Formula  Symmetry  System  experimental value  Functional  Volume [Å³ per atom]
monoclinic CuNi2Ru2  C2/m  (100) biaxial strain, ε = -1.6%  -  MACE-MPA-0 (machine-learned potential)  12.3
ZrGeSi2O8  C2/m  -  -  SevenNet-0 (machine-learned potential)  9.6
rhombohedral PbSiSn2  R3m  +2% strain applied along the [0001] axis  -  PBEsol  32.7
trigonal Co9Ta2Ti  P-3m1  -1.2% strain applied along the [0001] axis  -  PBE  11.7
monoclinic Hf3MoN6Ti2  Pm  (010) biaxial strain, ε = -0.8%  -  r2SCAN  10.6
In3GaP4  R3m  -  -  PET-OMat-S (machine-learned potential)  25.0
CdI2-type Br2Co  -  FM  -  LDA  20.6
tetragonal AlGaO6W  P-42_1m  (001) biaxial strain, ε = -0.5%  -  SevenNet-0+D3(BJ) (machine-learned potential)  10.2
CdTe2  Pa-3  -  -  PBEsol  30.1
bcc Sn  -  at a pressure of 0.5 GPa  Sn (I41/amd) at ambient pressure: volume 27.05 Å³/atom (diffraction)  GFN1-xTB (tight binding)  19.5
tetragonal As2Co2TiZr  P-4m2  -  -  PBEsol  15.1
orthorhombic AlNi  Pnma  -  AlNi (Pm-3m): volume 11.96 Å³/atom (diffraction)  PET-OMat-S (machine-learned potential)  12.2
rhombohedral CHf5N4  R-3m  (0001) biaxial strain, ε = -1.5%  -  MACE-MPA-0 (machine-learned potential)  11.6
rhombohedral S3Sb2  R-3m  -  S3Sb2 (Pnma): volume 24.37 Å³/atom (diffraction)  optB88-vdW  25.2
tetragonal CrNbO10S2  P4  +2% strain applied along the [100] axis  -  PBEsol  11.5
tetragonal Cu2HgSe4Si  I-4  -  -  PET-OMat-S (machine-learned potential)  23.3